RPBE run on ordered Sn₀.₅Si₀.₅O₂ (No. 113), (100) surface, 6.8 Å slab finished: electron affinity = 5.50 eV
PBE+D3(BJ) run on Al₆As₅Sb (No. 156), Ge replacing As (site 2 of 5), 1 of 20 replaced finished: calculated gap between filled and empty levels = 0.000 eV
r²SCAN run on ordered Ta₀.₅Nb₀.₅C (No. 166), Mn replacing Ta, 1 of 7 replaced finished: density of states within about 0.4 eV of the Fermi level = 0.344 states/eV per atom, spin polarisation near the Fermi level = 11.08 %, net spin moment of the cell = 3.768 μB, largest spin moment on one atom = 3.300 μB
GGA-PBEsol run on Li₉PN₂ (No. 166) finished: bulk modulus = 42 GPa
GGA-PBEsol run on Ag₃NbTe₃S (No. 160) finished: hole mass (harmonic mean over directions) = 0.381 m_e, shear modulus (Hill average) = 13.62 GPa, Young's modulus (Hill average) = 34.90 GPa, highest zone-centre vibration of the computed cell = 391.0 cm⁻¹, Poisson's ratio (Hill average) = 0.281, longitudinal speed of sound in a polycrystal = 2.765 km/s
GGA-PBE run on CuBiOTe (No. 129) (remark: doubtful) finished: density of states within about 0.2 eV of the Fermi level = 0.091 states/eV per atom
PET-OMAD-S (machine-learned potential) run on Al2Cu (P-3m1), Li substituting for Cu, under +2% of biaxial strain in the (0001) plane ({111} on the underlying cubic axes), 1 in 9 finished: substitution energy = 0.02 eV
GGA-PBE run on SnGe2SeTe2 (P3m1), (11-20) surface, 4.2 Å film finished: ionization energy = 4.76 eV
GGA-PBE run on CsZnBP₂O₈ (No. 2) (remark: doubtful: it includes the strain energy of another functional's geometry) finished: formation energy = -2.15 eV/atom
GGA-PBE run on ordered CsI₀.₅Br₀.₅ (No. 139), neutral missing Br atom, biaxially strained by -0.8% in the (001) plane, supercell of 32 atoms, pure-element chemical potentials (remark: doubtful: it includes the strain energy of another functional's geometry) finished: formation energy = 5.51 eV
vdW-DF2 run on lithium antimonide (Li₃Sb) (No. 71) finished: volume = 18.9 Å³/atom; vs measured: Li3Sb (Fm-3m): volume = 17.75 Å³/atom (diffraction)
GGA-PBE run on YSi2NbO8 (I-4m2) finished: calculated widest gap near the Fermi level = 2.626 eV, calculated gap between filled and empty levels = 2.626 eV
GGA-PBE run on ordered Ga₀.₅Al₀.₅N (No. 8), (010) surface, 6.3 Å slab finished: ionization energy = 5.86 eV
HSE run on ordered Cd₀.₅Hg₀.₅S₀.₅Te₀.₅ (No. 160), (112̄0) surface, 8.7 Å slab finished: calculated band gap = 1.70 eV
r²SCAN run on GeSi3 (Imm2), (010) surface, 6.4 Å film, hydrogen-capped finished: ionization energy = 4.80 eV
SevenNet-l3i5 (machine-learned potential) run on Sn2PtS4Se2 (P3m1), Te substituting for Se (next to 3 Pt), 1 in 8 (remark: doubtful: it includes the strain energy of another functional's geometry) finished: substitution energy = 0.22 eV
GGA-PBEsol run on Li6SbAsO8 (P2) finished: lattice constant a = 5.006 Å, lattice constant b = 5.949 Å, lattice constant c = 5.082 Å
MACE-MPA-0 (machine-learned potential) run on Ru₅Rh₂ (No. 12), (100) surface, 4.4 Å slab finished: surface energy = 2.59 J/m2
AM05 run on ordered PbSe₀.₂Te₀.₈ (No. 166) finished: calculated widest gap near the Fermi level = 0.580 eV, calculated gap between filled and empty levels = 0.580 eV
GGA-PBEsol run on MoFe₂B₄ (No. 71), (001) surface, 12.5 Å slab finished: density of states within about 0.2 eV of the Fermi level = 0.514 states/eV per atom, spin polarisation near the Fermi level = -47.26 %, largest spin moment on one atom = 1.582 μB
PBE+D3(BJ) run on Sb₄Se₃SI₄ (No. 6) finished: density = 5.779 g/cm³, mean distance to the nearest neighbour = 2.792 Å, lattice constant a = 8.587 Å, lattice constant b = 4.096 Å, lattice constant c = 10.32 Å, β of the conventional cell = 90.41 °
GGA-PBEsol run on HfSnO₄ (No. 109), neutral missing O atom (next to 2 Hf and 1 Sn), relative to the pure elements, supercell of 24 atoms finished: formation energy = 4.49 eV
PET-MAD-S 1.6 (machine-learned potential) run on cadmium telluride (CdTe) finished: volume = 35.2 Å³/atom; vs measured: volume = 34.01 Å³/atom (diffraction)
rev-vdW-DF2 run on Ni₂SbPS₆ (No. 157) finished: formation energy = -0.31 eV/atom